Simulation summary

Task: estimate the r²SCAN+SOC result for BaIrPtO6 (P312) (under biaxial strain of +1% in the (0001) plane, other dimensions fixed).
Answer: maximum site-projected spin moment 1.166 μ_B and maximum absolute m_orb over all atomic sites 0.029 μ_B

Q: What does r²SCAN+D3(BJ) give for C8H8Br4 (P21/c) (under 1 GPa)?
A: The a-axis length is 6.407 Å, the length of lattice vector b is 12.09 Å, the lattice constant c is 7.947 Å, the ρ_calc is 2.872 g/cm³, the average nearest-neighbour interatomic distance is 1.299 Å and the minimum first-shell coordination distance d_min of C is 1.087 Å.
In experiments on C8H8Br4 (P21/c), a = 6.603 Å (173 K, X-ray diffraction, on the paper's own axes).

Q: What does PBEsol give for YPd5Se (P4/mmm) (+3% uniaxial strain along [001])?
A: The reflectance at 589 nm is 55.20 %, the refractive index n (λ = 589 nm) is 3.451, the extinction coefficient at 589 nm is 3.317, the refractive index n (λ = 193 nm) is 1.347 and the extinction coefficient at 193 nm is 1.694.

Q: What does TASK give for Mg2HfBiO6 (R3) ((0001) plane strained biaxially by +2.4%)?
A: The near-Fermi-level density of states (DOS, window half-width ≈ 0.2 eV) is 0.484 states/eV per atom.

Q: What does r2SCAN give for Mn3Pd4In (I4/mmm) (under 4 GPa) (remark: not the ground state)?
A: The calculated VBM–CBM gap is 0.00 eV.

Task: estimate the SCAN+rVV10 result for Cr5B3 (I4/mcm) ((001) plane strained biaxially by +0.75%).
Answer: near-Fermi-level density of states (DOS, window half-width ≈ 0.4 eV) 0.741 states/eV per atom, energy relative to the unstrained structure 1.931 meV/atom and mean biaxial stress (tension positive) 4.779 GPa

Task: estimate the PBEsol result for BaAs2O6 (C2/c) (+0.75% uniaxial strain along [001]).
Answer: energy relative to the unstrained structure 0.263 meV/atom and uniaxial stress (+ tensile, − compressive) 0.947 GPa

Q: What does HSEsol give for scandium(III) selenide (Fddd) ((001) plane strained biaxially by +1%)?
A: The calculated minimum direct band gap is 1.421 eV.
When unstrained Sc2Se3 (Fddd) is measured, the band gap is 2.13 eV.

Task: estimate the PBEsol result for MnV5B8 (C2) (under biaxial strain of -1.5% in the (100) plane, other dimensions fixed).
Answer: net magnetic moment μ 0.00 Bohr magnetons per atom

Task: estimate the mBEEF result for Co6BSiGe (P-6) (spins ferromagnetic).
Answer: near-Fermi-level density of states (DOS, window half-width ≈ 0.2 eV) 0.613 states/eV per atom, DOS spin polarization near EF -55.72 % and maximum site-projected spin moment 1.269 μ_B

Q: What does r2SCAN give for Au9In3Bi2Sb (R3)?
A: The a-axis length is 8.063 Å, the ρ_calc is 12.82 g/cm³, the average nearest-neighbour interatomic distance is 2.766 Å and the minimum first-shell coordination distance d_min of In is 2.748 Å.

Task: estimate the r2SCAN result for cupric oxide (C2/m).
Answer: length of lattice vector b 2.815 Å, lattice constant c 5.559 Å, ρ_calc 6.673 g/cm³ and β (conventional cell) 115.7 deg
As measured, CuO (monoclinic, C2/c) has a density of 6.45 g/cm³ (293 K).